Calculated properties

Pt2SSe3 (space group Cm), sheet, 1 layer by HSEsol => calculated Eg^dir 2.013 eV
Al3 As2 P1(010) surface (space group Imm2), 6.0 Å thick film by PBE0@PBE => calculated Eg^dir 1.875 eV
Ca1 Cu2 P2 Sr1(11-20) surface (space group P-3m1), 4.0 Å thick film by HISS => calculated Eg^dir 1.889 eV
KAs (space group P212121) by WC => calculated Eg^dir 0.711 eV
Cd2 Se1 Te2 Zn1 (space group I-4m2) by PBEsol => calculated Eg^dir 0.549 eV
Al3 In2 N5(100) surface (space group C2), 10.9 Å thick film by HSE06 => calculated Eg^dir 1.684 eV
Cd3 Hg1 S2 Te2(11-20) surface (space group P3m1), 6.5 Å thick film by r2SCAN+D3(BJ) => calculated Eg^dir 1.910 eV
Ge1 S2 Se4 Sn2 (space group C2/m), 2D sheet, number of layers: 2 by HISS => calculated Eg^dir 1.377 eV
Al1 As2 Ga1(100) surface (space group Imm2), 9.3 Å thick film by r2SCAN+D3(BJ) (remark: doubtful: the gap is so narrow that the bands may be crossed or inverted) => calculated Eg^dir 0.248 eV
LiBaBi (space group P63/mmc) by mBEEF => calculated Eg^dir 1.045 eV
In1 O3 Ta1 (space group C2/m) by PBEsol => calculated Eg^dir 1.710 eV
K1 O6 Sc1 Ti2(001) surface (space group C2/c), 11.7 Å thick film by WC => calculated Eg^dir 3.568 eV
Pb2SeTe (space group Pmn21) by HSE06 => calculated Eg^dir 0.989 eV; vs expt.: PbSe0.5Te0.5 (alloy, Fm-3m): band gap = 0.3 eV (300 K, optical gap)
Pb1 S1 Se1 Sn1 (space group R3m) by HSE06 => calculated Eg^dir 0.417 eV
H1 N1 Zr1 (space group F-43m) by TASK => calculated Eg^dir 2.766 eV
Mg1 Se1 Te3 Zn3(010) surface (space group Cm), 4.3 Å thick film by PBEsol => calculated Eg^dir 2.728 eV
Be1 Mg1 Te3 Zn1 (space group P3m1) by r2SCAN+D3(BJ) => calculated Eg^dir 2.419 eV
zinc diphosphide(100) surface (space group Pna21), 9.2 Å thick film by r2SCAN+D3(BJ) => calculated Eg^dir 1.882 eV; vs expt.: bulk ZnP2 (P41212): smallest direct gap = 2.46 eV (optical spectra)
Ga2 S1 Si1(110) surface (space group I-42d), 7.8 Å thick film by HSE06 => calculated Eg^dir 1.840 eV
Al2 As1 Ga4 Sb5(100) surface (space group C2), 12.8 Å thick film by HSE06 => calculated Eg^dir 1.178 eV
Hg3SeTe2 (space group Imm2), (010) surface, 6.8 Å film by r2SCAN => calculated Eg^dir 1.009 eV
As1 Ga2 Sb1(010) surface (space group Pmn21), 16.7 Å thick film by HISS => calculated Eg^dir 1.342 eV; vs expt.: bulk GaAs0.5Sb0.5 (alloy, F-43m): band gap = 0.81 eV
As1 Ba1 Ca1 Cd1 P1 (space group Cmc21) by PBEsol => calculated Eg^dir 0.892 eV
Na2MgSnSe4 (space group I-4), (100) surface, 17.2 Å film by HSE06 => calculated Eg^dir 2.469 eV